Simulation summary

compound; space group; system; measured; method; remark; result
demicheleite-(I) (BiSI); -; -; formation enthalpy -121.2 kJ/mol (powder, 298 K, EMF with an ionic-liquid electrolyte); vdW-DF3-opt2; -; formation energy per atom -0.45 eV/atom
intermetallic Cs2AuSn; I-42m, No. 121; -; -; r2SCAN meta-GGA; -; formation energy per atom -0.34 eV/atom
scheelite-type KReO4; -; -; -; DD-RSH-CAM with spin-orbit coupling; -; theoretical band gap 8.11 eV
Y8As3I8; R-3m, No. 166; -; -; DFT (PBE); -; average volume per atom 36.1 Å3/atom
CaTiGeO5; C2/c, No. 15; -; -; r2SCAN meta-GGA; -; magnetization M 0.00 μ_B/atom
HfGeTe4; Cmc2_1, No. 36; start: r²SCAN; -; G0W0 from r2SCAN; -; "lowest direct Eg^QP (G0W0 from r2SCAN) 0.93 eV; difference between the direct and fundamental band gaps (G0W0 from r2SCAN) 0.08 eV"
Nb3N3Br2F; Pmmn; -; -; r2SCAN+rVV10; -; average volume per atom 19.1 Å3/atom
CoF3; C2221; -; -; r2SCAN+U; -; "largest altermagnetic band splitting 0.20 eV; mean altermagnetic band splitting 0.044 eV; energy of the lowest non-altermagnetic order relative to the lowest altermagnetic order 31.0 meV per magnetic atom"
Fe3O2(SO4)2; P-1, No. 2; -; -; r2SCAN meta-GGA; -; "ρ 3.79 g/cm3; atomization energy per atom 4.71 eV/atom; DOS at EF 0.068 per eV per atom"
bismuth hafnium tantalum oxide (BiHfTaO6); Pna2_1, No. 33; -; -; DFT (PBEsol); -; average volume per atom 13.0 Å3/atom
RbK2YV2O8; P-3m1; -; -; r2SCAN meta-GGA; -; "ρ 3.44 g/cm3; energy relative to the most stable decomposition products -6 meV/atom; atomization energy per atom 5.57 eV/atom"
D022 VPd3; I4/mmm, No. 139; -; VPd3 (alloy, Fm-3m): shear modulus 68.5 GPa (ultrasonic sound velocities at 10 MHz); r2SCAN meta-GGA; -; "G 76 GPa; Young modulus 202 GPa"
sodium iron oxide (Na3FeO2); C2/m, No. 12; -; -; r2SCAN meta-GGA; -; "max. atomic moment 2.57 μB; magnetisation μ0M 0.00 T; energy change from FM to the most stable non-FM ordering -21 meV per magnetic atom"
sodium cadmium oxide (Na2CdO2); C2, No. 5; -; -; r2SCAN meta-GGA; -; magnetization M 0.00 μ_B/atom
Cr2VF6; C2; -; -; r2SCAN+U; -; "max. atomic moment 3.13 μB; magnetisation μ0M 0.51 T; energy change from FM to the most stable non-FM ordering -19 meV per magnetic atom"
MoSi2P4; P6_3/mmc, No. 194; -; -; r2SCAN meta-GGA; -; high-frequency dielectric constant ε∞ (r2SCAN) 11.89
K2ZnAs2; C2/c; -; -; HSEsol; -; theoretical band gap 1.29 eV
CsCr2OF5; I41md; -; -; DFT (PBE); -; formation energy per atom -2.57 eV/atom
MnFe7C; I4mm; -; -; r2SCAN meta-GGA; -; "max. atomic moment 3.05 μB; magnetisation μ0M 2.38 T; abs(P(EF)) 43 %; energy change from FM to the most stable non-FM ordering 85.9 meV per magnetic atom"
monoclinic PdSe2; -; -; PdSe2 (Pbca): volume 21.20 Å³/atom (diffraction); r2SCAN+rVV10; -; average volume per atom 20.4 Å3/atom
Co3MnO4; R-3m; -; -; r2SCAN+U; -; "ρ 6.15 g/cm3; energy relative to the most stable decomposition products 14 meV/atom"
silver copper sulfide (AgCuS); Pnma, No. 62; -; AgCuS (Pmc21): volume 17.63 Å³/atom (120 K, diffraction); r2SCAN meta-GGA; -; average volume per atom 15.6 Å3/atom
NaBiP2S6; R3, No. 146; -; -; r2SCAN+rVV10; -; formation energy per atom -0.57 eV/atom
cesium calcium chromium bromide (Cs4CaCr3Br12); Im-3, No. 204; -; -; r2SCAN meta-GGA; -; formation energy per atom -1.66 eV/atom
NaRe2ON3; Pm, No. 6; -; -; r2SCAN meta-GGA; -; "G 71 GPa; Young modulus 181 GPa"
intermetallic Ce2In; P6_3/mmc, No. 194; -; -; r2SCAN meta-GGA; the magnetic order is undecided; "max. atomic moment 1.43 μB; magnetisation μ0M 0.01 T; abs(P(EF)) 11 %; energy change from FM to the most stable non-FM ordering -1 meV per magnetic atom"
potassium nickel hydride (K2NiH6); Fm-3m, No. 225; -; -; r2SCAN meta-GGA; -; magnetization M 0.00 μ_B/atom
intermetallic LaAuSn; P-6m2, No. 187; no spin; -; r2SCAN meta-GGA; -; "ρ 9.40 g/cm3; atomization energy per atom 4.44 eV/atom; DOS at EF 0.738 per eV per atom"
LaCr3O6; R-3; -; -; r2SCAN+U; -; formation energy per atom -2.67 eV/atom
thallium yttrium selenide (TlY3Se5); P2_1/m, No. 11; -; -; r2SCAN+rVV10; -; mass of selenium liberated in step 1 relative to initial sample mass 4.6 %
B2 LaTl; -; -; -; DFT (PBE); -; formation energy per atom -0.42 eV/atom
RhBi3; Pnma; -; -; r2SCAN meta-GGA; -; formation energy per atom -0.12 eV/atom